{"compound": "cubic NiSe2", "method": "HSE06+D3", "remark": "D3 may have made this false", "formation energy from the elements [eV atom⁻¹]": -0.60, "expt.": "formation enthalpy -108.78 kJ/mol"}
{"compound": "Gd2O3", "space_group": "Ia-3, No. 206", "method": "r2SCAN+D4", "calculated minimum vertical gap between the valence and conduction bands [eV]": 3.96, "expt.": "Gd2O3 (C2/m): optical gap 5.1 eV (roughly, at an unstated temperature, by electron energy-loss spectroscopy, on a thinned polycrystal)"}
{"compound": "full-Heusler LiPd2Ge", "method": "DFT-HSE06", "ΘD [K]": 294, "expt.": "Debye temperature 244 K (from the heat capacity's T³ term, on a polycrystal)"}
{"compound": "NbMn2", "space_group": "P6_3/mmc, No. 194", "method": "BLYP", "Nb spin moment [Bohr magnetons]": 0.03, "Mn spin moment [Bohr magnetons]": 1.07}
{"compound": "Ca5(BO3)3F", "space_group": "Cm, No. 8", "method": "DFT-r2SCAN", "cohesive energy [eV atom⁻¹]": 6.29}
{"compound": "eta-Ti4Ni2O", "method": "vdW-DF2", "G (polycrystalline average) [GPa]": 61.9, "Young's modulus of a randomly oriented polycrystal [GPa]": 163, "isotropic Poisson's ratio": 0.320, "elastic modulus C11 [GPa]": 236, "elastic modulus C12 [GPa]": 109, "elastic modulus C13 [GPa]": 109, "expt.": "Ti4Ni2O (phase not stated): Young's modulus 261.9 GPa (reaction phase in brazed joint, nanoindentation)"}
{"compound": "L12 FePd3", "method": "DFT-PBEsol", "a-axis length [Å]": 3.827, "expt.": "a = 3.851 Å (cP4, L1_2 type)"}
{"compound": "cubic VO", "method": "BEEF-vdW", "volume [Å³/atom]": 9.9, "expt.": "volume 8.57 Å³/atom (diffraction)"}
{"compound": "delafossite CuAlO2", "space_group": "R-3m, No. 166", "method": "PBE0", "static dielectric constant": 8.4, "expt.": "static permittivity 9.3 (single crystal, in the basal plane, infrared reflectance and fringe fit)"}
{"compound": "B4C", "space_group": "Cm, No. 8", "method": "rev-vdW-DF2", "formation energy from the elements [eV atom⁻¹]": -0.12, "expt.": "B4C (R-3m): formation enthalpy -71.1 kJ/mol (298.15 K)"}
{"compound": "CaFeSi2O6", "space_group": "C2/c, No. 15", "method": "RPBE", "calculated Eg [eV]": 0.18}
{"compound": "rutile-type OsO2", "method": "vdW-DF-cx", "volume [Å³/atom]": 10.6, "expt.": "volume 10.75 Å³/atom (diffraction)"}
{"compound": "Mn3Al2Si3O12", "space_group": "Ia-3d", "method": "SCAN", "Mn spin moment [Bohr magnetons]": 4.32}
{"compound": "β-GaS", "space_group": "P63/mmc", "method": "DFT-HSE06", "formation energy from the elements [eV atom⁻¹]": -0.76, "expt.": "formation enthalpy -210 kJ/mol, or -1.088 eV/atom (298 K)"}
{"compound": "C15 GdAl2", "method": "DFT-r2SCAN", "G (polycrystalline average) [GPa]": 68.5, "Young's modulus of a randomly oriented polycrystal [GPa]": 161, "isotropic Poisson's ratio": 0.172, "elastic modulus C11 [GPa]": 177, "elastic modulus C12 [GPa]": 33.8, "elastic modulus C13 [GPa]": 33.8, "expt.": "C11 161 GPa, C12 34.92 GPa (4 K, measured elastic constants)"}
{"compound": "RbBiGeS4", "space_group": "P2_1/c, No. 14", "method": "rVV10", "formation energy from the elements [eV atom⁻¹]": -0.68}
{"compound": "B-type Sm2O3", "method": "B3LYP", "a-axis length [Å]": 14.484, "b [Å]": 3.630, "unit-cell edge length c [Å]": 8.937, "angle between the a and c axes [deg]": 100.36, "expt.": "a = 14.16, b = 3.621, c = 8.84 Å (powder X-ray diffraction, on the paper's own axes)"}
{"compound": "post-perovskite CaPtO3", "method": "revPBE+D3", "volume [Å³/atom]": 11.5, "expt.": "volume 11.40 Å³/atom (diffraction)"}
{"compound": "kotoite-type Mg3(BO3)2", "method": "PBE+D3", "electronic contribution to the dielectric constant": 2.90}
{"compound": "beta-K2SO4", "method": "vdW-DF2", "volume [Å³/atom]": 16.1, "expt.": "volume 15.22 Å³/atom (100 K, diffraction)"}
{"compound": "CsCl-type TlBr", "space_group": "Pm-3m", "method": "DFT-r2SCAN", "longitudinal sound velocity [km s⁻¹]": 2.27, "transverse sound velocity [km s⁻¹]": 1.18, "ΘD [K]": 123, "expt.": "longitudinal speed of sound 2.142 km/s (CsCl type, single crystal, 298 K, Hill average of single-crystal constants, ultrasonic pulse), transverse speed of sound 1.096 km/s (CsCl type, single crystal, 298 K, Hill average of single-crystal constants, ultrasonic pulse), Debye temperature 116 K (cubic, single crystal)"}
{"compound": "KAg11V4O16", "space_group": "Pbca, No. 61", "method": "B3LYP", "volume [Å³/atom]": 16.0}
{"compound": "orthorhombic Sb2Se3", "space_group": "Pnma, No. 62", "method": "HSE06+D3", "calculated Eg [eV]": 1.35, "expt.": "band gap 1.2 eV (300 K)"}
{"compound": "cubic GaMo4S8", "method": "PBE0", "volume [Å³/atom]": 17.8, "expt.": "volume 17.77 Å³/atom (diffraction)"}
{"compound": "millerite (NiS)", "method": "DFT-r2SCAN", "volume [Å³/atom]": 13.9, "expt.": "volume 14.02 Å³/atom (diffraction)"}
{"compound": "BaV2O6·H2O", "space_group": "P2_12_12_1, No. 19", "method": "DFT-r2SCAN", "bulk elastic modulus [GPa]": 34}
{"compound": "Bi2ZnB2O7", "space_group": "Pba2, No. 32", "system": "crystal structure from r2SCAN with D4 dispersion", "method": "DFT-r2SCAN", "remark": "of the electrons alone, at long wavelengths", "refractive index": 2.07, "optical birefringence": 0.0679}
{"compound": "BaGa2Ge2O8", "space_group": "P2_1/c, No. 14", "method": "DFT-HSE06", "a-axis length [Å]": 8.797, "b [Å]": 9.971, "unit-cell edge length c [Å]": 9.425, "angle between the a and c axes [deg]": 90.41}
{"compound": "L12 TiRh3", "method": "B3LYP", "formation energy from the elements [eV atom⁻¹]": -0.79}
{"compound": "orthorhombic BaI2", "space_group": "Pnma, No. 62", "method": "LAK", "formation energy from the elements [eV atom⁻¹]": -2.01, "expt.": "formation enthalpy -144 kcal/mol, or -2.081 eV/atom (PbCl2 type, 298 K)"}
{"compound": "orthorhombic As2O5", "method": "rev-vdW-DF2", "a-axis length [Å]": 4.683, "b [Å]": 8.502, "unit-cell edge length c [Å]": 8.761, "expt.": "a = 4.626, b = 8.449, c = 8.646 Å (diffraction, on the paper's own axes)"}
{"compound": "CsCeCdSe3", "space_group": "Cmcm", "method": "DFT-PBEsol", "formation energy from the elements [eV atom⁻¹]": -1.29}